Computed values

According to PET-OMat-S (machine-learned potential), Sc4PtAu2Zn [R-3m] has a second-order elastic constant C44 of 25.52 GPa, a Poisson's ratio (Voigt–Reuss–Hill average) of 0.356, a longitudinal sound velocity v_l (polycrystalline) of 3.929 km/s, a transverse elastic wave velocity in the polycrystal of 1.859 km/s and a Θ_D (elastic) of 232.7 K. At the EAM (force field) level, tetragonal AlCo2Mo [P4/mmm] (remark: doubtful: it relaxed to a cell whose proportions differ from the given one's by over 8%) shows a second-order elastic constant C44 of 68.71 GPa, a Poisson's ratio (Voigt–Reuss–Hill average) of 0.345, a longitudinal sound velocity v_l (polycrystalline) of 4.641 km/s, a transverse elastic wave velocity in the polycrystal of 2.255 km/s and a Θ_D (elastic) of 315.9 K. According to MACE-MPA-0 (machine-learned potential), Nb2CrRuN2 [P4mm] has a second-order elastic constant C44 of 59.33 GPa, a Poisson's ratio (Voigt–Reuss–Hill average) of 0.340, a longitudinal sound velocity v_l (polycrystalline) of 6.382 km/s, a transverse elastic wave velocity in the polycrystal of 3.146 km/s and a Θ_D (elastic) of 463.4 K. According to PET-MAD-S 1.6 (machine-learned potential), tetragonal CuHfSc [I4mm] has a second-order elastic constant C44 of 58.52 GPa, a Poisson's ratio (Voigt–Reuss–Hill average) of 0.295, a longitudinal sound velocity v_l (polycrystalline) of 4.033 km/s, a transverse elastic wave velocity in the polycrystal of 2.174 km/s and a Θ_D (elastic) of 271.5 K. At the PET-MAD-S 1.6 (machine-learned potential) level, rhombohedral InBP2 [R3m] shows a second-order elastic constant C44 of 38.01 GPa, a Poisson's ratio (Voigt–Reuss–Hill average) of 0.285, an empirically predicted hardness H_V of 6.755 GPa, a longitudinal sound velocity v_l (polycrystalline) of 5.881 km/s, a transverse elastic wave velocity in the polycrystal of 3.224 km/s and a Θ_D (elastic) of 407.6 K. According to PET-MAD-S 1.6 (machine-learned potential), hexagonal CuBaAs [P-6m2] has a second-order elastic constant C44 of 28.65 GPa, a Poisson's ratio (Voigt–Reuss–Hill average) of 0.241, a longitudinal sound velocity v_l (polycrystalline) of 4.056 km/s, a transverse elastic wave velocity in the polycrystal of 2.370 km/s and a Θ_D (elastic) of 267.0 K. According to MACE-MPA-0 (machine-learned potential), tetragonal Zn8Hf [I4/mmm] has a second-order elastic constant C44 of 43.96 GPa and a Poisson's ratio (Voigt–Reuss–Hill average) of 0.329. According to PET-OMat-S (machine-learned potential), CaIr4Zn8 [I4/mmm] has a second-order elastic constant C44 of 60.15 GPa and a Poisson's ratio (Voigt–Reuss–Hill average) of 0.301. At the PET-OMat-S (machine-learned potential) level, hexagonal V2NAs [P63/mmc] shows a second-order elastic constant C44 of 124.7 GPa, a Poisson's ratio (Voigt–Reuss–Hill average) of 0.331, a longitudinal sound velocity v_l (polycrystalline) of 6.774 km/s, a transverse elastic wave velocity in the polycrystal of 3.406 km/s and a Θ_D (elastic) of 498.9 K. At the LDA level, Cu2ZnHfS4 [P-42m] shows a second-order elastic constant C44 of 22.26 GPa, a Poisson's ratio (Voigt–Reuss–Hill average) of 0.406, a longitudinal sound velocity v_l (polycrystalline) of 4.754 km/s, a transverse elastic wave velocity in the polycrystal of 1.895 km/s and a Θ_D (elastic) of 241.0 K. At the SOGGA level, chalcopyrite InAgSe2 shows a second-order elastic constant C44 of 19.40 GPa, a Poisson's ratio (Voigt–Reuss–Hill average) of 0.385, a longitudinal sound velocity v_l (polycrystalline) of 3.565 km/s, a transverse elastic wave velocity in the polycrystal of 1.543 km/s and a Θ_D (elastic) of 173.0 K. When InAgSe2 (I-42d) is measured, the longitudinal speed of sound is 3.296 km/s (tetragonal chalcopyrite, ceramic, ultrasonic resonance interference), the transverse speed of sound is 1.51 km/s (by ultrasonic resonance interference, on a polycrystal) and the Debye temperature is 138 K (chalcopyrite, single crystal). At the PET-MAD-S 1.6 (machine-learned potential) level, ZrIr2In [I4/mmm] shows a second-order elastic constant C44 of 96.91 GPa, a Poisson's ratio (Voigt–Reuss–Hill average) of 0.300, a longitudinal sound velocity v_l (polycrystalline) of 4.710 km/s, a transverse elastic wave velocity in the polycrystal of 2.516 km/s and a Θ_D (elastic) of 324.6 K. According to PET-OMat-S (machine-learned potential), tetragonal AlCu2Sc3 [P4/mmm] has a second-order elastic constant C44 of 61.35 GPa, a Poisson's ratio (Voigt–Reuss–Hill average) of 0.291, a longitudinal sound velocity v_l (polycrystalline) of 5.529 km/s, a transverse elastic wave velocity in the polycrystal of 3.002 km/s and a Θ_D (elastic) of 380.8 K. According to PET-OMAD-S (machine-learned potential), tetragonal Hg2CdMgS4 [I-42m] has a second-order elastic constant C44 of 24.75 GPa, a Poisson's ratio (Voigt–Reuss–Hill average) of 0.370, a longitudinal sound velocity v_l (polycrystalline) of 3.763 km/s, a transverse elastic wave velocity in the polycrystal of 1.707 km/s and a Θ_D (elastic) of 197.6 K. According to PET-OMat-S (machine-learned potential), tetragonal Ga8Pd4Y [I4/mmm] has a second-order elastic constant C44 of 35.63 GPa and a Poisson's ratio (Voigt–Reuss–Hill average) of 0.330. According to PET-OMat-S (machine-learned potential), NiAuIn4 [P4/mmm] has a second-order elastic constant C44 of 28.67 GPa, a Poisson's ratio (Voigt–Reuss–Hill average) of 0.305, a longitudinal sound velocity v_l (polycrystalline) of 3.286 km/s, a transverse elastic wave velocity in the polycrystal of 1.740 km/s and a Θ_D (elastic) of 205.6 K. At the EAM (force field) level, Ta4FePt [P4/mcc] shows a second-order elastic constant C44 of 58.68 GPa, a Poisson's ratio (Voigt–Reuss–Hill average) of 0.359, a longitudinal sound velocity v_l (polycrystalline) of 3.750 km/s, a transverse elastic wave velocity in the polycrystal of 1.757 km/s and a Θ_D (elastic) of 230.4 K. At the SevenNet-l3i5 (machine-learned potential) level, trigonal Sn2Mg6O [P-3m1] shows a second-order elastic constant C44 of 18.60 GPa, a highest Γ-point phonon frequency of the simulation cell of 407.1 cm⁻¹, a Poisson's ratio (Voigt–Reuss–Hill average) of 0.379, a longitudinal sound velocity v_l (polycrystalline) of 4.764 km/s, a transverse elastic wave velocity in the polycrystal of 2.107 km/s and a Θ_D (elastic) of 265.3 K. According to EAM (force field), Ti3Co2Cu [P4/mmm] has a second-order elastic constant C44 of 87.84 GPa and a Poisson's ratio (Voigt–Reuss–Hill average) of 0.383. According to MACE-MPA-0 (machine-learned potential), rhombohedral NbTi2Zr4N7 [R-3m] has a second-order elastic constant C44 of 154.8 GPa and a Poisson's ratio (Voigt–Reuss–Hill average) of 0.293. According to PBEsol, Sr2MgZnBi4 [I-4m2] has a second-order elastic constant C44 of 22.36 GPa, a Poisson's ratio (Voigt–Reuss–Hill average) of 0.227, a longitudinal sound velocity v_l (polycrystalline) of 2.983 km/s, a transverse elastic wave velocity in the polycrystal of 1.773 km/s and a Θ_D (elastic) of 189.0 K. According to MACE-MPA-0 (machine-learned potential), hexagonal SnTiScN [P63mc] has a second-order elastic constant C44 of 73.16 GPa, a Poisson's ratio (Voigt–Reuss–Hill average) of 0.224, a longitudinal sound velocity v_l (polycrystalline) of 5.851 km/s, a transverse elastic wave velocity in the polycrystal of 3.491 km/s and a Θ_D (elastic) of 459.8 K. At the MACE-MPA-0 (machine-learned potential) level, tetragonal Y5SbBi4 [I4/m] shows a second-order elastic constant C44 of 21.33 GPa, a Poisson's ratio (Voigt–Reuss–Hill average) of 0.254, a longitudinal sound velocity v_l (polycrystalline) of 3.574 km/s, a transverse elastic wave velocity in the polycrystal of 2.053 km/s and a Θ_D (elastic) of 214.8 K. At the PET-OMat-S (machine-learned potential) level, trigonal Ni2Co7 [P-31m] shows a second-order elastic constant C44 of 83.72 GPa, a Poisson's ratio (Voigt–Reuss–Hill average) of 0.257, a longitudinal sound velocity v_l (polycrystalline) of 5.732 km/s, a transverse elastic wave velocity in the polycrystal of 3.279 km/s and a Θ_D (elastic) of 490.4 K.